Computed values

Within SevenNet-l3i5 (machine-learned potential), Ti3VMo4Pd4 (space group Amm2) is found to have a volume per atom of 15.6 Å³ per atom.
Within GGA-PBEsol, CoNi3Al4 (space group Pmmm) is found to have a volume per atom of 11.6 Å³ per atom.
Cd4GeSiO8 (space group P2/m) was studied in GGA-PBEsol, where its volume per atom equals 11.2 Å³ per atom.
Within GGA-PBEsol, Sr2CrTaO6 (space group P4/mbm) (no spin) is found to have a volume per atom of 11.8 Å³ per atom.
SrNiMnGe2 (space group I-4m2) (-1% biaxial strain in the (110) plane) was studied in GAM (remark: doubtful), where its volume per atom equals 19.3 Å³ per atom.
CoNi4Pd3 (space group Cmmm) was studied in GGA-PBEsol, where its volume per atom equals 12.1 Å³ per atom.
Within GGA-PBEsol, Ti2Co (space group I4/mmm) is found to have a volume per atom of 13.7 Å³ per atom. In the lab, Ti2Co (Fd-3m) shows a volume of 12.70 Å³/atom (diffraction).
Within GGA-PBEsol, NaAgH2S2 (space group Pm) is found to have a volume per atom of 17.2 Å³ per atom.